Simulation summary

With PBE, we obtain for PbSi<sub>2</sub> (#156) a density of states within about 0.2 eV of the Fermi energy of 0.102 states/eV per atom, a Voigt–Reuss–Hill shear modulus of 30.99 GPa, a Young's modulus E in the Hill approximation of 77.33 GPa, a second-order elastic constant C<sub>11</sub> of 94.27 GPa, a second-order elastic constant C<sub>12</sub> of 31.02 GPa and a second-order elastic constant C<sub>13</sub> of 26.15 GPa. With optB88-vdW, we obtain for TaMoS<sub>3</sub>Se (#156) (under biaxial strain of -0.5% in the (0001) plane) a density of states within about 0.2 eV of the Fermi energy of 0.437 states/eV per atom. With r2SCAN, we obtain for GeSi<sub>2</sub>O<sub>6</sub> (#5) (remark: doubtful) a hole effective mass (harmonic mean over directions) of 3.342 m₀. With r2SCAN, we obtain for Ba<sub>2</sub>BiNbO<sub>6</sub> (#123) (under an applied pressure of 2.5 GPa) a calculated bandgap energy of 0.0 eV. Experiment gives Ba2BiNbO6 (double perovskite, R-3) a band gap of 2.8 eV (film, 300 K, UV-vis-NIR absorption). Calculations on ZnAl2O4 spinel (Fd-3m) (+2.4% biaxial strain in the (001) plane, other dimensions held) with PBEsol+U yield an electron effective mass m* of 0.33 m₀. With r2SCAN, we obtain for Li2AgPd (Fm-3m) an average volume per atom of 14 Å3/atom. Calculations on Ba<sub>2</sub>ZrTiO<sub>6</sub> (#99) with r2SCAN yield a ΔE<sub>f</sub> of -3.5 eV/atom. Calculations on a two-dimensional crystal of ordered WSe<sub>0.5</sub>Te<sub>1.5</sub> (uniaxial strain ε<sub>yy</sub> = +0.75%, y in-plane and ⊥ shortest lattice vector) with HSE06@PBE yield a calculated direct band gap of 1.640 eV. Calculations on ordered Hf<sub>0.75</sub>Zr<sub>0.25</sub>O<sub>2</sub> (#221) with PBE+U yield a hole effective mass (harmonic mean over directions) of 0.719 m₀. Calculations on Sn<sub>2</sub>Si<sub>2</sub>CGe<sub>3</sub> (#38) ([010] axis strained uniaxially by +1%) with PBEsol yield a maximum first-shell Sn–neighbour separation r<sub>max</sub> of 2.533 Å and an average lateral strain of -0.406 %. With rev-vdW-DF2, we obtain for AlSbNP (#156) a density of states within about 0.2 eV of the Fermi energy of 0.155 states/eV per atom and a Fermi velocity averaged over the Fermi surface of 5.362 10⁵ m/s. With PET-OMAD-S (machine-learned potential), we obtain for MgCdHgSe3 (P3m1) a Voigt–Reuss–Hill shear modulus of 12.92 GPa, a Young's modulus E in the Hill approximation of 35.59 GPa, a second-order elastic constant C<sub>11</sub> of 70.60 GPa, a second-order elastic constant C<sub>12</sub> of 40.40 GPa, a second-order elastic constant C<sub>13</sub> of 34.81 GPa and a second-order elastic constant C<sub>33</sub> of 72.33 GPa. Calculations on pyrochlore Lu<sub>2</sub>Ti<sub>2</sub>O<sub>7</sub> with MS2 yield a calculated bandgap energy of 3.0 eV. Calculations on a two-dimensional crystal of HfO<sub>2</sub> with r2SCAN yield an average nearest-neighbor distance of 2.100 Å, a geometric thickness (center to center of the outermost atoms) of 1.925 Å, an a of 3.233 Å and an average distance from the O site to its 3 nearest neighbors of 2.100 Å. With PBE+D3(BJ), we obtain for Hf2ZrTiS8 (P2/m) a ΔE<sub>f</sub> of -1.6 eV/atom. With PBE, we obtain for ZrSiO<sub>4</sub> (#65) an average volume per atom of 11 Å3/atom. In experiments on ZrSiO4 (I41/amd), the volume is 10.90 Å³/atom (diffraction).